CsIBr6 (P-1, no. 2) was studied in DFT-r2SCAN (remark: doubtful), where its CBM effective mass equals 0.90 m₀. Within PET-OMat-S+D3(BJ) (machine-learned potential), Zr4N4BrClI2 (Aem2, no. 39) is found to have a heat of formation of -1.8 eV atom⁻¹. Within DFT-r2SCAN, Cs2KRbSe6 (Cm) is found to have a first-shell ⟨d⟩ at the Se site of 2.380 Å. GaAlSe3 (Cmc21, no. 36) was studied in rev-vdW-DF2, where its cell volume per atom equals 23 A^3/atom. CsRbNiCl5 (Imm2, no. 44) was studied in DFT-PBEsol, where its heat of formation equals -1.3 eV atom⁻¹. Within DFT-PBEsol, Zn3HfSe2Br6 (P21/c, no. 14) is found to have a D_calc of 5.131 g cm⁻³, an average distance from each atom to its closest neighbor of 2.505 Å, a lattice parameter a of 6.952 Å, a lattice parameter b of 7.362 Å, a lattice parameter c of 12.80 Å and a lattice angle β of the conventional cell of 91.07 deg. strontium dioxide (SrO2) (C2/c, no. 15) (+2.25% shear strain between [010] and [001]) was studied in vdW-DF-cx (remark: doubtful: the differences between the cells may be largely numerical noise or rounding), where its CBM effective mass equals 1.18 m₀. InB5P3As3 (Cm) was studied in SevenNet-0 (machine-learned potential), where its cell volume per atom equals 14 A^3/atom. Sr2ZrHfO6 (C2/m, no. 12) was studied in SOGGA11, where its calculated minimum direct energy gap equals 3.986 eV. wurtzite-derived Mg2PN3 was studied in DFT-HSE06, where its calculated band-gap energy equals 5.1 eV. When Mg2PN3 (Cmc21) is measured, the optical gap is 5.0 eV (at an unstated temperature, by diffuse reflectance spectroscopy). LaY4ScO9 (Cm, no. 8) was studied in SCAN (remark: doubtful: it includes the strain energy of another functional's geometry), where its heat of formation equals -3.9 eV atom⁻¹. Within r2SCAN+D3(BJ), HfPtS4 (P1) is found to have a cell volume per atom of 21 A^3/atom. C5H6N2O5 (P-1, no. 2) (at 6 GPa) was studied in HSE06+D3, where its calculated minimum direct energy gap equals 3.580 eV. CrMn3S6 (R-3, no. 148) was studied in DFT-HSE06, where its calculated band-gap energy equals 0.0 eV. Pb2AlNbO6 (Fm-3m) (-1.2% uniaxial strain along [110]) was studied in GLLB-SC, where its CBM effective mass equals 0.72 m₀. lithium tetrachlorogallate (LiGaCl4) (I-4, no. 82) (at 2 GPa) was studied in DFT-r2SCAN, where its cell volume per atom equals 23 A^3/atom. Within DFT-r2SCAN, CaZn3Se3Te (R3m, no. 160) is found to have a hole effective mass (harmonic mean over directions) of 0.317 m₀. ordered Mg0.5Zn0.5Se (P4/mmm, no. 123) was studied in DFT-HSE06, where its calculated band-gap energy equals 0.0 eV. Within DFT-PBEsol, BiScCl6 (R-3, no. 148) is found to have a calculated band-gap energy of 2.8 eV. Within r2SCAN+D3(BJ), VPtSe3Te (Cm, no. 8) (+2% biaxial strain in the (100) plane) is found to have a maximum first-shell bond length around tellurium of 2.791 Å and an ε⊥ (normal to the (100) plane) of -2.935 %. C2H6Cd (P21/c, no. 14) (at 2 GPa) was studied in r2SCAN+D3(BJ) (remark: without LO-TO splitting), where its highest-frequency Γ mode without LO–TO splitting equals 3165 cm^-1. Ti2Fe2RhPtAl2 (P-4m2) was studied in DFT-PBEsol (remark: doubtful), where its net magnetization equals 0.0 Bohr magnetons per atom. Within DD-r2SCANH, CsAlAsH (P3m1, no. 156) is found to have a calculated band-gap energy of 3.2 eV. β-CrPO4 (Cmcm) (no spin) was studied in DFT-PBEsol, where its cell volume per atom equals 10 A^3/atom. In the lab, CrPO4 (Imma) shows a volume of 11.74 Å³/atom (diffraction). Ni2In3 (P-3m1) (-1.5% uniaxial strain along [11-20]) was studied in DFT-r2SCAN, where its cell volume per atom equals 18 A^3/atom. In experiments on unstrained Ni2In3 (P-3m1), the volume is 17.65 Å³/atom (diffraction). Within DFT-r2SCAN, AgSeO2F (P21/m, no. 11) is found to have a D_calc of 5.120 g cm⁻³, an average distance from each atom to its closest neighbor of 1.881 Å, a lattice parameter a of 4.280 Å, a lattice parameter b of 5.404 Å, a lattice parameter c of 6.686 Å and a lattice angle β of the conventional cell of 94.13 deg. Within SOGGA11-X, Mg3Hg2STe4 (R3m, no. 160) (+3% uniaxial strain along [1-100], other dimensions held) is found to have a calculated band-gap energy of 2.8 eV. Within r2SCAN+SOC, In3Se (R-3m, no. 166) is found to have a density of electronic states g(E) within roughly 0.2 eV on either side of the Fermi level of 0.362 states/eV per atom and a Fermi velocity averaged over the Fermi surface of 8.902 10⁵ m/s. HfTa6Nb2 (P-3m1, no. 164) was studied in RPA@r2SCAN, where its heat of formation equals 0.0 eV atom⁻¹. Within DFT-HSE06, Pb2SnS3 (Immm, no. 71) (started as Imm2) is found to have a cell volume per atom of 26 A^3/atom. Within DFT-HSE06, Cu3HgTe4 (P-43m, no. 215) is found to have a heat of formation of 0.0 eV atom⁻¹. La3Ni2Sn7 (Cmmm, no. 65) (-1.6% uniaxial strain along [010]) was studied in DFT-PBEsol, where its cell volume per atom equals 24 A^3/atom.